formula; symmetry; system; theory; remark; result; measured
Y3ScPt4Ag4; No. 8; +3.6% uniaxial strain along [100]; hybrid DFT (HSE06); -; "electronic DOS in a window of about ±0.4 eV centered on the Fermi energy 0.391 states/eV per atom; strain energy 5.841 meV/atom; applied uniaxial stress (σ > 0 for tension) 2.823 GPa"; -
PuPt2Si2; No. 129; +1% biaxial strain in the (001) plane; DFT (r2SCAN); not the ground state; V/N 18 Å³/atom; -
Ba2La2S5; No. 46; -; DFT (PBEsol); -; harmonic average of the effective mass of holes over crystal directions 0.698 m_e; -
lanthanum orthotantalate; No. 36; +3% uniaxial strain along [100]; HSE06+BSE; doubtful; "lowest direct exciton binding energy 0.383 eV; 589 nm refractive index with excitonic contributions included 2.269"; -
CsPrCdSe3; No. 63; -; MACE-MPA-0 (machine-learned potential); -; V/N 35 Å³/atom; volume 32.43 Å³/atom (153 K, diffraction)
InAlSbAs; No. 156; -; SCAN; doubtful: the gap is so narrow that the bands may be inverted; harmonic average of the effective mass of holes over crystal directions 0.088 m_e; -
K2Li2HfS4; C2/m; -; SCAN; doubtful; harmonic average of the effective mass of holes over crystal directions 0.768 m_e; -
VMnCoCu; Pmmm; -; DFT (LDA); doubtful; θD from elastic constants 539.5 K; -
HfRh5; No. 65; -; OFR2; -; electronic DOS in a window of about ±0.2 eV centered on the Fermi energy 1.124 states/eV per atom; -
Mg2Cd3AuCu2; No. 21; -; vdW-DF-C09; -; enthalpy of formation -0.1 eV per atom; -
UPtPb; No. 189; -; DFT (r2SCAN); -; "electronic DOS in a window of about ±0.2 eV centered on the Fermi energy 0.750 states/eV per atom; spin polarization ratio near the Fermi energy 60.42 %; highest spin magnetic moment among all atomic sites 2.623 μB"; -
Mn2CoGe; No. 216; at 8 GPa; DFT (r2SCAN); doubtful; total magnetic moment per atom 0.8 μ_B/atom; Mn2CoGe (F-43m) at ambient pressure: saturation moment per atom 0.7475 μB (polycrystal, 5 K, SQUID)
In3AlN2Sb2; Pmm2; -; DFT (r2SCAN); -; V/N 22 Å³/atom; -
Cd2SnSe3S; No. 8; +2.4% uniaxial strain along [001]; B3PW91; -; computed bandgap 2.4 eV; -
K2PdF3Cl; No. 38; -; DFT (LDA); -; median photon energy of the optical transitions 8.859 eV; -
SrGeN2O8; No. 12; -; RPA@r2SCAN; -; enthalpy of formation -0.8 eV per atom; -
Ca2Ir4LiSi3; P-4m2; -; DFT (PBEsol); -; B0 150 GPa; -
Ni2PdSn2; P3m1; -; PET-OMat-S (machine-learned potential); -; B0 128 GPa; -
MnCo5Ga6; Cmmm; on the lattice of MnCo5Al6; DFT (PBEsol); -; computed bandgap 0.0 eV; -
PdNb2S6; C2/m; +2.4% biaxial strain in the (010) plane; DFT (LDA); -; electronic DOS in a window of about ±0.2 eV centered on the Fermi energy 0.173 states/eV per atom; -
Fe3Zn; No. 225; -; hybrid DFT (HSE06); -; computed bandgap 0.0 eV; -
tungsten diboride; No. 166; -; DFT (PBEsol); -; V/N 9 Å³/atom; WB2 (P6/mmm): volume 8.03 Å³/atom (diffraction)
Al7Bi3As2Sb2; No. 160; -; DFT (PBEsol); -; enthalpy of formation -0.1 eV per atom; -
Ni4GeSi3; No. 99; -; DFT (PBEsol); -; enthalpy of formation -0.5 eV per atom; -
K2Li2HfTe4; No. 12; -; hybrid DFT (HSE06); -; enthalpy of formation -1.2 eV per atom; -
cobalt metal; No. 166; -; DFT (PBEsol); -; V/N 10 Å³/atom; Co (Fm-3m): volume 11.13 Å³/atom (291 K, diffraction)
Ca2TaO3; No. 71; at 8 GPa; AM05; -; computed bandgap 0.0 eV; -
C3I3N3; No. 167; at 4.5 GPa; r2SCAN+rVV10; doubtful; harmonic average of the effective mass of holes over crystal directions 1.606 m_e; -
HgZnSSe; R3m; -; PET-MAD-S 1.6+D3(BJ) (machine-learned potential); -; B0 59 GPa; -
Ni5Au; P4/mmm; -; WC; -; total magnetic moment per atom 0.5 μ_B/atom; -
Sc2Ti2PSb; No. 107; -; BLYP; -; electronic DOS in a window of about ±0.2 eV centered on the Fermi energy 1.111 states/eV per atom; -
Li2ZnSnS4; Pc; -; r2SCAN+rVV10; -; enthalpy of formation -1.1 eV per atom; -